Computed values

With HSE06@PBE, we obtain for CaAl2C2 in P-3m1 a computed E_g (direct) of 2.860 eV.
With LAK, we obtain for MgS2 in Pa-3 a computed E_g (direct) of 3.330 eV.
Calculations on zincite (zinc monoxide) ((0001) plane strained biaxially by -2.25%, remaining dimensions unchanged) with HSE06@PBE yield a computed E_g (direct) of 2.664 eV. Measurements on unstrained ZnO (wurtzite, P63mc) find a band gap of 3.4 eV (300 K).
With GGA-PBEsol, we obtain for tetragonal germanium(IV) oxide (ε_biax = -0.75% in the (001) plane) a computed E_g (direct) of 1.646 eV. When unstrained GeO2 (rutile, P42/mnm) is measured, the band gap is 4.68 eV (10 K, optical absorption).